DFT results

Within r2SCAN, Mg$_{2}$Pb$_{3}$S$_{2}$Se$_{3}$ [No. 44] (-1.5% [100] uniaxial strain) is found to have a hole mass (harmonic mean over directions) of 0.307 m_e, an energy relative to the unstrained cell of 1.437 meV/atom and a uniaxial stress, positive in tension of -1.206 GPa. Within HSE06, EuCu2Al3 [P6/mmm] is found to have a net magnetic moment of 1.18 μB per atom. monoclinic BaBiO$_{3}$ [No. 12] (+1.5% [001] uniaxial strain) was studied in PBEsol, where its volume equals 16.5 Å³ per atom. When unstrained BaBiO3 (C2/m) is measured, the volume is 16.42 Å³/atom (diffraction). Within PBEsol, KLiRbSb [No. 187] is found to have a mean electron effective mass of 0.15 electron masses. C10H24P2O4 [C2/m] was studied in rev-vdW-DF2, where its mean electron effective mass equals 2.16 electron masses. Co$_{2}$CuNiSn$_{4}$ [No. 12] was studied in HISS, where its volume equals 16.8 Å³ per atom. Within PBEsol, Heusler Co$_{2}$GaMn [No. 225] is found to have an elastic constant C12 of 194.1 GPa, an elastic constant C44 of 159.8 GPa, a largest spin moment on one atom of 2.574 μB, a Poisson's ratio (Hill average) of 0.314, a longitudinal speed of sound in a polycrystal of 6.255 km/s and a transverse speed of sound in a polycrystal of 3.257 km/s. As measured, it has an ordered moment of 3 μB (L21, for Mn). Bi2PbO5 [Cmc21] was studied in LDA, where its mean electron effective mass equals 0.52 electron masses. Within PBEsol, BiNbO4 [Cmc21] (+2% uniaxial strain along [010]) is found to have a calculated smallest direct gap of 2.760 eV. As measured, BiNbO4 (P-1) has an optical gap of 3.36 eV (at an unstated temperature, by diffuse reflectance, on a polycrystal). Within LDA, SrFeRhAs2 [C2] (remark: doubtful: it includes the strain energy of another functional's geometry) is found to have an energy relative to the I-4m2 order of -28.96 meV/atom. Within r2SCAN+D3(BJ), As$_{2}$O$_{3}$ [No. 11] is found to have a volume of 15.7 Å³ per atom. Experimentally, As2O3 (P21/c) has a volume of 15.41 Å³/atom (diffraction). Within PET-OMAD-S (machine-learned potential), SrCaB4C4 [P4/mcc] is found to have a bulk modulus of 135 GPa.